DFT results

trigonal ZnCdTe2 (P3m1)
functional: r²SCAN
me*: 0.10 m_e

rhombohedral Co3FeS8 (R-3)
functional: GGA-PBEsol
lattice parameter a: 7.607 Å
lattice constant c: 9.322 Å
volumetric mass density: 5.216 g/cm3
mean NN distance: 2.207 Å

monoclinic Zn4ZrSrSb4 (P2/m)
functional: GGA-PBEsol
volume: 24.2 Å3/atom

tetragonal Zn4Sc (I4/mmm)
functional: DFT-LDA
volume: 14.7 Å3/atom

trigonal Pb2SrSi2 (P-3m1)
functional: GGA-PBEsol
formation energy from the elements: -0.02 eV per atom

SiGe (P-3m1), +2.4% biaxial strain in the (11-20) plane
functional: r²SCAN
remark: without LO-TO splitting
highest Γ-point phonon frequency: 477 cm⁻¹
experimental value: Si0.5Ge0.5 (diamond-type random alloy, Fd-3m): highest zone-centre phonon 490 cm⁻¹ (film, 300 K, Raman scattering)

B2 RuSi, -4.5% strain along [001], no Poisson relaxation
functional: RPBE
lowest optical phonon frequency at Γ (imaginary shown as negative): 255.4 cm⁻¹

trigonal MoW2N3 (P3m1), -2% biaxial strain parallel to (0001)
functional: GGA-PBE
remark: doubtful
strain energy per atom: 13.40 meV per atom

scheelite WSrO4, (001) in-plane biaxial strain of -4.5%, no out-of-plane cell relaxation
functional: r²SCAN
direction-averaged hole mass mh (harmonic mean): 2.118 m_e
strain energy per atom: 43.37 meV per atom
half-trace of the in-plane stress tensor (compression negative): -11.38 GPa

rhombohedral Pb2SSe (R-3m)
functional: HSE
theoretical Eg^dir: 0.730 eV
experimental value: PbS0.5Se0.5 (alloy, Fm-3m): band gap 0.33 eV (300 K)

orthorhombic W2GeSi3 (Cmmm), 7.5 GPa
functional: r²SCAN
theoretical VBM–CBM gap: 0.00 eV

monoclinic Al3VO6 (Pc)
functional: PBE+U
lattice parameter a: 5.271 Å
cell parameter along the b axis: 4.906 Å
lattice constant c: 7.199 Å
lattice parameter β (conventional cell): 95.60 degrees

AlN (P63/mmc), -0.75% uniaxial strain along [11-20]
functional: MEAM (force field)
volume: 8.9 Å3/atom
experimental value: unstrained AlN (P63mc): volume 10.43 Å³/atom (diffraction)

rhombohedral ScDyTe2 (R-3m)
functional: GGA-PBEsol
lattice parameter a: 4.202 Å
lattice constant c: 20.93 Å
volumetric mass density: 7.202 g/cm3
mean NN distance: 2.956 Å

AlH3 (R-3c), +2% uniaxial strain along [0001]
functional: PET-OMAD-S (machine-learned potential)
remark: without LO-TO splitting
highest Γ-point phonon frequency: 1916 cm⁻¹

rhombohedral InBiSe2Te (R3m)
functional: GGA-PBEsol
theoretical Eg^dir: 1.089 eV

rhombohedral AlGaO3 (R3c)
functional: GGA-PBEsol
lattice parameter a: 4.890 Å
lattice constant c: 13.20 Å
volumetric mass density: 5.273 g/cm3
mean NN distance: 1.885 Å
shortest Al–neighbor distance in the first coordination shell: 1.878 Å
longest center-to-vertex distance in the Al coordination polyhedron: 1.969 Å

orthorhombic WIrO5 (Amm2), uniaxial strain ∥ [010]: +1%
functional: GGA-PBEsol
electronic density of states near the Fermi level (within about 0.2 eV): 0.245 states/eV per atom
strain energy per atom: 1.613 meV per atom
axial stress under uniaxial loading (tensile positive): 3.840 GPa

monoclinic V5LaSr4O15 (C2/m)
functional: PBE+U
volume: 12.1 Å3/atom

rocksalt RbCl, -1.5% biaxial strain parallel to (001)
functional: GGA-PBEsol
remark: without LO-TO splitting
highest Γ-point phonon frequency: 128 cm⁻¹
experimental value: RbCl (Fm-3m): highest zone-centre phonon 118 cm⁻¹ (film, far-infrared transmission)

monoclinic Ni4SiGe3 (Pm)
functional: r²SCAN
electronic density of states near the Fermi level (within about 0.2 eV): 0.270 states/eV per atom

paraelectric TaLiO3, +3% biaxial strain parallel to (0001)
functional: r²SCAN
remark: doubtful
me*: 0.63 m_e

trigonal ZnMgO2 (P3m1)
functional: GGA-PBE
direction-averaged hole mass mh (harmonic mean): 0.896 m_e

orthorhombic Ta3N5 (Imm2)
functional: DFT-LDA
remark: doubtful
me*: 0.42 m_e

orthorhombic Sn4Cu3Au (Pmma)
functional: r²SCAN
formation energy from the elements: -0.01 eV per atom

monoclinic NiP2, +0.8% biaxial strain parallel to (100)
functional: DFT-LDA
remark: doubtful: the k-points may have missed a band edge, or a crossing of bands
theoretical VBM–CBM gap: 0.38 eV
experimental value: unstrained NiP2 (C2/c): optical gap 0.73 eV (300 K, direct)

wurtz-stannite SnCdLi2S4
functional: r²SCAN
lattice parameter a: 8.005 Å
cell parameter along the b axis: 6.978 Å
lattice constant c: 6.531 Å
volumetric mass density: 3.398 g/cm3
mean NN distance: 2.422 Å
shortest Li–neighbor distance in the first coordination shell: 2.408 Å
experimental value: a = 7.955, b = 6.968, c = 6.489 Å (single crystal, 295 K, single-crystal X-ray diffraction, on the paper's own axes)

Sc2GaAl2P5 (Imm2)
functional: GGA-PBEsol
volume: 22.2 Å3/atom

hexagonal In2SrSbP (P6_3mc), uniaxial strain ∥ [0001]: +0.5%
functional: GGA-PBE
volume: 31.1 Å3/atom

orthorhombic ZrO2 (Pca2_1)
functional: GGA-PBEsol
theoretical VBM–CBM gap: 3.86 eV
experimental value: ZrO2 (phase not stated): band gap 5.8 eV (indirect)

orthorhombic ReMoS2Te2 (Imm2), -1% biaxial strain parallel to (001)
functional: GGA-PBEsol
electronic density of states near the Fermi level (within about 0.4 eV): 0.371 states/eV per atom
strain energy per atom: 1.332 meV per atom
half-trace of the in-plane stress tensor (compression negative): -1.124 GPa

Cu2O (Pn-3m), +3% uniaxial strain along [111]
functional: HSE
theoretical Eg^dir: 2.007 eV
experimental value: unstrained Cu2O (Pn-3m): band gap 2.0 eV (bulk)